Calculated properties

compound  symmetry  system  method  remark  result  experiment
ZnSb2O4  P42/mbc  neutral Li interstitial, 28-atom cell  HSE06+D3(BJ)  -  theoretical maximum gap around the Fermi energy 2.624 eV  -
ordered W0.5Mo0.5SSe  -  sheet  DFT-HSE06  -  theoretical maximum gap around the Fermi energy 2.136 eV; theoretical energy separation between the highest filled and lowest empty states 2.136 eV  -
ordered Hf0.75Zr0.25S2  P-3m1  tantalum dopant on a hafnium site (Ta_Hf) (site 1 of 2), 1 out of 9  DFT (LDA)  doubtful: the moment doesn't fit the electron count, so bands are partly filled on this k-mesh  theoretical maximum gap around the Fermi energy 0.489 eV; theoretical energy separation between the highest filled and lowest empty states 0.000 eV  -
ordered W0.5Mo0.5S2  P-6m2  -  r²SCAN0  -  theoretical maximum gap around the Fermi energy 2.321 eV; theoretical energy separation between the highest filled and lowest empty states 2.321 eV  W0.5Mo0.5S2 (alloy, P63/mmc): band gap 1.4 eV (photoluminescence at ambient conditions)